Computed values

Q: What does HSE06 give for ZnHgS2 (space group P-4m2) (uniaxial strain ε = +0.75% along [100])?
A: The theoretical bandgap energy is 1.63 eV.

Experimentally, NaNbO3 (Pbcm) has a band gap of 3.4 eV (photoconductivity).
Q: What does HSE06@PBE give for sodium niobate (NaNbO3) (space group R3c)?
A: The theoretical bandgap energy is 4.71 eV.

Q: What does PBE give for TiSiC2 (space group P6_3mc) ((0001) plane strained biaxially by -2%)?
A: The theoretical bandgap energy is 0.77 eV.

Q: What does MS2 give for Hf2ZrTiO8 (space group Pm) (uniaxial strain ε = -2.4% along [001])?
A: The theoretical bandgap energy is 3.45 eV.

Q: What does r²SCANh give for InGa5As3Bi3 (space group P3m1) (with the lattice vectors of InGa5As3Sb3)?
A: The theoretical bandgap energy is 0.24 eV.

In experiments on GaP (P63mc), the band gap is 2.19 eV (nanostructure, film, 10 K, photoluminescence excitation).
Q: What does GW (G₀W₀@PBEsol) give for wurtzite GaP (space group P63mc)?
A: The theoretical bandgap energy is 1.99 eV.

In experiments on NaBiO3 (R-3), the band gap is 2.53 eV.
Q: What does HSE06@PBE give for sodium bismuthate (NaBiO3) (space group R3c) (starting from the monoclinic Cc structure)?
A: The theoretical bandgap energy is 1.41 eV.

Task: estimate the HSE06 result for Cd2Sn2S3Te (space group P3m1) (on the lattice of Cd2Zn2S3Te).
Answer: theoretical bandgap energy 0.00 eV

In the lab, unstrained BiCuSeO (ZrCuSiAs type, P4/nmm) shows a band gap of 0.8 eV.
Task: estimate the AM05 result for BiCuSeO (space group P4/nmm) (+1.6% uniaxial strain along [100]) (remark: doubtful: the gap is so narrow that the bands may be crossed or inverted).
Answer: theoretical bandgap energy 0.10 eV

Q: What does PBEsol give for Sr3CoIrO6 (space group R-3c) ((0001) plane strained biaxially by +4.5%)?
A: The theoretical bandgap energy is 0.00 eV.

Task: estimate the LDA result for an isolated sheet of iron(II) bromide (FeBr2) (biaxially strained in plane by +1%).
Answer: theoretical bandgap energy 0.00 eV

Task: estimate the r2SCAN result for an isolated sheet of GeSb2S2Te2 (biaxially strained in plane by -1.6%).
Answer: theoretical bandgap energy 1.00 eV